Thermal expansion at 300 K, by material and method

CuInTe2 (I-42d): experiment: 7.1 10⁻⁶/K (chalcopyrite, 300 K) | calculated: first-order quasi-harmonic phonons in HSE06 (with r²SCAN's k-mesh correction) 10.5 10⁻⁶/K; PET-OMAD-S (machine-learned potential) 7.56 10⁻⁶/K; fully quasi-harmonic phonons in HSE06 (with r²SCAN's k-mesh correction) 11.3 10⁻⁶/K; r²SCAN 10.6 10⁻⁶/K; GGA-PBEsol 7.688 10⁻⁶/K; r²SCAN+rVV10 8.8 10⁻⁶/K; r²SCAN, quasi-harmonic to first order 9.9 10⁻⁶/K
zircon LuVO4: experiment: 6.34 10⁻⁶/K (zircon, 298 to 1273 K, average over axes, high-temperature XRD) | calculated: r²SCAN, quasi-harmonic to first order 3.8 10⁻⁶/K; PET-OMAD-S (machine-learned potential) 0.703 10⁻⁶/K; GGA-PBEsol 3.861 10⁻⁶/K; r²SCAN 3.9 10⁻⁶/K
clinoenstatite (MgSiO3): experiment: 13.5 10⁻⁶/K (clinoenstatite, mean up to 1000 C, approximate); 8.9 10⁻⁶/K (clinoenstatite, 293 to 873 K); 9.97 10⁻⁶/K (293 to 1094 K, powder X-ray diffraction) | calculated: r²SCAN 8.5 10⁻⁶/K
rock-salt KCl (Fm-3m): experiment: 37.1 10⁻⁶/K | calculated: GGA-PBE 40.33 10⁻⁶/K; LDA 29.59 10⁻⁶/K; PET-OMAD-S (machine-learned potential) 40.18 10⁻⁶/K; GGA-PBEsol 37.4 10⁻⁶/K
fcc Ir: experiment: 6.4 10⁻⁶/K (fcc) | calculated: r²SCAN 6.4 10⁻⁶/K; PET-OMAD-S (machine-learned potential) 6.919 10⁻⁶/K; GGA-PBEsol 6.08 10⁻⁶/K; LDA 5.871 10⁻⁶/K; GGA-PBE 6.765 10⁻⁶/K; r²SCAN, quasi-harmonic to first order 6.41 10⁻⁶/K
AlB2-type TaB2 (P6/mmm): experiment: 8.2 10⁻⁶/K; 8.4 10⁻⁶/K (293 to 1923 K); 8.46 10⁻⁶/K (hexagonal) | calculated: GGA-PBEsol 6.068 10⁻⁶/K; r²SCAN, quasi-harmonic to first order 7.2 10⁻⁶/K; PBEsol, quasi-harmonic to first order 6.4 10⁻⁶/K; r²SCAN 7.1 10⁻⁶/K; PET-OMAD-S (machine-learned potential) 7.871 10⁻⁶/K; PBEsol, fully quasi-harmonic 6.6 10⁻⁶/K
zinc-blende BP: experiment: 3.65 10⁻⁶/K (zincblende) | calculated: GGA-PBEsol 2.867 10⁻⁶/K; GGA-PBE 3.107 10⁻⁶/K; r²SCAN 3.1 10⁻⁶/K; PBEsol, fully quasi-harmonic 3 10⁻⁶/K; LDA 2.819 10⁻⁶/K; PET-OMAD-S (machine-learned potential) 2.808 10⁻⁶/K; r²SCAN, quasi-harmonic to first order 3.1 10⁻⁶/K; PBEsol, quasi-harmonic to first order 3 10⁻⁶/K
NdAlO3 perovskite (R-3c): experiment: 10 10⁻⁶/K (trigonal, single crystal) | calculated: r²SCAN, quasi-harmonic to first order 8 10⁻⁶/K; r²SCAN 8.3 10⁻⁶/K
CoTeO4 (P21/c): experiment: 11.36 10⁻⁶/K (along b, 298 K, synchrotron powder diffraction); 6.729 10⁻⁶/K (along c, 298 K, synchrotron powder diffraction) | calculated: a learned potential, quasi-harmonic to first order, on a structure that the potential relaxed and DFT didn't 5.8 10⁻⁶/K
graphite (C) (P63/mmc): experiment: 7.6 10⁻⁶/K (graphite, 298 K); 7.9 10⁻⁶/K (graphite, 273 to 373 K); 7.86 10⁻⁶/K (graphite, 313 K); 8 10⁻⁶/K (graphite, 293 K) | calculated: r²SCAN+rVV10 7.2 10⁻⁶/K
zircon-type ScVO4 (I41/amd): experiment: 12.95 10⁻⁶/K (zircon, along c, 293 to 1473 K, high-temperature XRD); 3.9 10⁻⁶/K (zircon, along a, 293 to 1473 K, high-temperature XRD) | calculated: PET-OMAD-S (machine-learned potential) 5.708 10⁻⁶/K; GGA-PBEsol 5.458 10⁻⁶/K; r²SCAN 5.276 10⁻⁶/K
ThC (Fm-3m): experiment: 6.48 10⁻⁶/K (rock salt); 6.53 10⁻⁶/K (295 to 1173 K, lattice parameter against temperature) | calculated: PET-OMat, quasi-harmonic to first order (on a structure that the potential relaxed and DFT didn't), by a learned potential 9.8 10⁻⁶/K